First-principles data

* Ag5Al3 (space group R3m), (11-20) surface, 5.8 Å film: r²SCAN+D3(BJ)-ATM density of states within about 0.2 eV of the Fermi level 0.261 states/eV per atom
* LiOsCl6 (space group C2/m), neutral Li-on-Os antisite, 32-atom cell: rVV10 net spin moment of the cell 1 μB, largest spin moment on one atom 1.600 μB
* Pt₂Co₃NiCu₆ (space group Cm): MACE-MPA-0 (machine-learned potential) shear modulus (Hill average) 60.87 GPa, Young's modulus (Hill average) 163.2 GPa, highest zone-centre vibration of the computed cell 234.8 cm⁻¹, energy of mixing from PtNi2Cu3 and PtCo2Cu3 in the Amm2 structure -0.270 meV/atom, Poisson's ratio (Hill average) 0.341, longitudinal speed of sound in a polycrystal 4.744 km/s
* Sr₅Bi₂O₂ (space group P4/mmm): SCAN mean electron mass 0.18 m_e
* TaMo₂Se₆ (space group Cm), atomically thin sheet, 1L: r²SCAN+D3(BJ) density of states within about 0.2 eV of the Fermi level 0.444 states/eV per atom
* hexagonal FeGe (space group P6/mmm), Rh substituting for Ge (Rh_Ge) (site 2 of 2), on 1 of 18 sublattice sites: PBEsol lattice constant a 4.879 Å, lattice constant c 4.029 Å, mean distance from the doped site to its 6 nearest neighbours 2.540 Å, change in volume per atom 0.571 %
* Ti₂MnPd₉ (space group P4/mmm), neutral B interstitial (Bᵢ), 48-atom host supercell: r2SCAN density of states within about 0.4 eV of the Fermi level 0.367 states/eV per atom, spin polarisation near the Fermi level 12.53 %, net spin moment of the cell 17.79 μB, largest spin moment on one atom 4.157 μB
* Cu₃PSe₄ (space group Pmn2₁): HISS+SOC theoretical widest gap near the Fermi level 1.854 eV, theoretical gap between filled and empty levels 1.854 eV; vs measured: band gap 1.35 eV (optical band gap)
* Rb5AgAs2 (space group R-3m), Sn substituting for As, 1 in 8: B3PW91 net spin moment of the cell 1 μB, largest spin moment on one atom 0.248 μB
* Fe7Pt (space group Im-3m): r2SCAN density of states within about 0.4 eV of the Fermi level 0.522 states/eV per atom, spin polarisation near the Fermi level -51.11 %, largest spin moment on one atom 2.949 μB
* Nb₅B₂As (space group Fmmm), neutral H interstitial (Hᵢ), 32-atom host supercell: mTASK density of states within about 0.4 eV of the Fermi level 0.272 states/eV per atom
* Zr5TiN6 (space group P-3m1), Hf substituting for Ti, 1 in 4: PET-OMAD-S (machine-learned potential) substitution energy -0.23 eV
* Mg₂PtPd₃(010) slab (space group Cmmm), 12.1 Å slab: HSE06 theoretical band gap 0.00 eV
* MnFeNi6 (space group P4/mmm), neutral Ni vacancy (next to 2 Fe, 2 Mn and 8 Ni), 32-atom cell: optPBE-vdW density of states within about 0.4 eV of the Fermi level 0.907 states/eV per atom, spin polarisation near the Fermi level -15.40 %, net spin moment of the cell 37.45 μB, largest spin moment on one atom 3.294 μB
* MgYPd₂(110) slab (space group P4/mmm), 9.5 Å slab: LDA work function 3.80 eV
* MgHf2S4 (space group C2/m): PBEsol (remark: without LO-TO splitting) top optical phonon 350 cm-1
* Pd₄BiAs₃(100) slab (space group Imm2), 9.7 Å slab: HSE06 density of states within about 0.2 eV of the Fermi level 0.245 states/eV per atom
* SnSTe (space group P2₁/c): LAK onset of strong absorption (10 per μm) 2.120 eV, reflectance at 589 nm 29.29 %, refractive index at 589 nm 3.291, extinction coefficient at 589 nm 0.451, refractive index at 193 nm 1.824, extinction coefficient at 193 nm 1.894
* ScSbSe₂Te (space group P1), neutral Sc vacancy defect (v_Sc) (next to 6 Se), 30-atom host supercell: rVV10 theoretical widest gap near the Fermi level 0.508 eV, theoretical gap between filled and empty levels 0.000 eV
* Cu₂Al₃ (space group P3̄m1): LAK density of states within about 0.4 eV of the Fermi level 0.222 states/eV per atom
* MgCu₅ (space group F4̄3m), neutral antisite Mg on the Cu sublattice (Mg_Cu) (6-fold site), Cu-rich case, periodic cell with 48 atoms: r2SCAN defect formation energy 0.42 eV
* VSn (space group I4/mmm), (101) surface, 12.4 Å film: r2SCAN work function 3.78 eV
* TiNbMo₂Al₁₂ (space group I4/mmm), neutral antisite Mo on the Al sublattice (Mo_Al) (next to 8 Al, 2 Nb and 2 Ti), 32-atom host supercell: HISS density of states within about 0.4 eV of the Fermi level 0.168 states/eV per atom
* Sb₂SSe₂ (space group R3m), atomically thin sheet, 1L: rVV10 mean electron mass 0.12 m_e